AuPt (R-3m), on the lattice of PtPd; PET-OMAD-S (machine-learned potential) (remark: without LO-TO splitting); highest phonon wavenumber at q = 0 (without LO–TO splitting): 221 1/cm
HfS$_5$SeSn$_2$ (P3m1); r2SCAN+D3(BJ) (remark: without LO-TO splitting); highest phonon wavenumber at q = 0 (without LO–TO splitting): 356 1/cm
Pd$_5$Sn (C2/m); PET-MAD-S 1.6 (machine-learned potential) (remark: without LO-TO splitting); highest phonon wavenumber at q = 0 (without LO–TO splitting): 200 1/cm
chalcopyrite AgSe$_2$Tl; PBEsol (remark: without LO-TO splitting); highest phonon wavenumber at q = 0 (without LO–TO splitting): 177 1/cm
AgCs$_3$MoO$_8$W (P3m1), on the lattice of Cs3NaMoWO8; HSE06 (remark: without LO-TO splitting); highest phonon wavenumber at q = 0 (without LO–TO splitting): 961 1/cm
NiPd$_5$Ta$_4$ (Cmmm); PET-OMat-S (machine-learned potential) (remark: without LO-TO splitting); highest phonon wavenumber at q = 0 (without LO–TO splitting): 196 1/cm
α-SSn, -1.2% biaxial strain in the (010) plane; PET-OMat-S (machine-learned potential) (remark: without LO-TO splitting); highest phonon wavenumber at q = 0 (without LO–TO splitting): 276 1/cm
Cd$_2$HgS$_4$Zn (P3m1); HSE06 (remark: without LO-TO splitting); highest phonon wavenumber at q = 0 (without LO–TO splitting): 323 1/cm
La3AuS6 (P-1), -3.6% biaxial strain in the (001) plane, other dimensions held; r2SCAN (remark: without LO-TO splitting); highest phonon wavenumber at q = 0 (without LO–TO splitting): 377 1/cm
A15 Cr$_3$Ge, -1% biaxial strain in the (001) plane; PBEsol (remark: without LO-TO splitting); highest phonon wavenumber at q = 0 (without LO–TO splitting): 344 1/cm
Mg4ZnSe5 (R-3m); PBEsol (remark: without LO-TO splitting); highest phonon wavenumber at q = 0 (without LO–TO splitting): 328 1/cm
MgSiP2 (Pna21); PBEsol (remark: without LO-TO splitting); highest phonon wavenumber at q = 0 (without LO–TO splitting): 493 1/cm
AsBa$_2$P$_3$SrTl$_2$ (Cm); SevenNet-0 (machine-learned potential) (remark: without LO-TO splitting); highest phonon wavenumber at q = 0 (without LO–TO splitting): 305 1/cm
AlIn$_4$N$_5$ (I-4m2); r2SCAN (remark: without LO-TO splitting); highest phonon wavenumber at q = 0 (without LO–TO splitting): 661 1/cm
Y2Pt3Si (R-3m); PET-OMat-S (machine-learned potential) (remark: without LO-TO splitting); highest phonon wavenumber at q = 0 (without LO–TO splitting): 261 1/cm
BeCd$_3$S$_2$Se$_2$ (R3m); PBEsol (remark: without LO-TO splitting); highest phonon wavenumber at q = 0 (without LO–TO splitting): 587 1/cm
CuTlGeS4 (I-4); PBEsol (remark: without LO-TO splitting); highest phonon wavenumber at q = 0 (without LO–TO splitting): 373 1/cm
Al$_2$SrZn$_2$ (I4/mmm); WC (remark: without LO-TO splitting); highest phonon wavenumber at q = 0 (without LO–TO splitting): 265 1/cm
CdCl$_3$Li (Pm-3m); PBEsol (remark: without LO-TO splitting); highest phonon wavenumber at q = 0 (without LO–TO splitting): 273 1/cm
O$_3$PbZr (R-3c); PBEsol (remark: without LO-TO splitting); highest phonon wavenumber at q = 0 (without LO–TO splitting): 774 1/cm
monoclinic Ga$_2$S$_3$; r2SCAN+D3(BJ)-ATM (remark: without LO-TO splitting); highest phonon wavenumber at q = 0 (without LO–TO splitting): 408 1/cm [measured: highest zone-centre phonon = 407 cm⁻¹ (powder, Raman scattering)]
chalcopyrite CdSnAs2 (I-42d), +0.8% biaxial strain in the (110) plane; r2SCAN (remark: without LO-TO splitting); highest phonon wavenumber at q = 0 (without LO–TO splitting): 223 1/cm
AsGa$_2$In$_2$P$_2$Sb (P2); PET-OMAD-S (machine-learned potential) (remark: without LO-TO splitting); highest phonon wavenumber at q = 0 (without LO–TO splitting): 312 1/cm
BrHOPb (P6$_3$mc); vdW-DF2 (remark: without LO-TO splitting); highest phonon wavenumber at q = 0 (without LO–TO splitting): 3434 1/cm
AsIn$_6$NP$_4$ (R3); GFN1-xTB (tight binding) (remark: without LO-TO splitting); highest phonon wavenumber at q = 0 (without LO–TO splitting): 380 1/cm
AlPO4 (P21), -1.2% biaxial strain in the (001) plane; HISS (remark: without LO-TO splitting); highest phonon wavenumber at q = 0 (without LO–TO splitting): 1310 1/cm
Al$_4$N$_3$P (P-43m); PET-OMAD-S (machine-learned potential) (remark: without LO-TO splitting); highest phonon wavenumber at q = 0 (without LO–TO splitting): 567 1/cm
I$_5$LiSn$_2$ (C2), +1% uniaxial strain along [100]; PBEsol (remark: without LO-TO splitting); highest phonon wavenumber at q = 0 (without LO–TO splitting): 218 1/cm
SnSr$_4$Te$_5$ (I4/mmm); r2SCAN (remark: without LO-TO splitting); highest phonon wavenumber at q = 0 (without LO–TO splitting): 141 1/cm
AlGaP$_2$ (R-3m), +3% biaxial strain in the (0001) plane, other dimensions held; PBEsol (remark: without LO-TO splitting); highest phonon wavenumber at q = 0 (without LO–TO splitting): 441 1/cm
Eu$_2$FeH$_6$ (Fm-3m), +1% biaxial strain in the (001) plane, other dimensions held; MACE-MPA-0 (machine-learned potential) (remark: without LO-TO splitting); highest phonon wavenumber at q = 0 (without LO–TO splitting): 1601 1/cm
AgF$_6$Fr$_2$Ga (Fm-3m), -1.5% biaxial strain in the (111) plane; HSE06 (remark: without LO-TO splitting); highest phonon wavenumber at q = 0 (without LO–TO splitting): 504 1/cm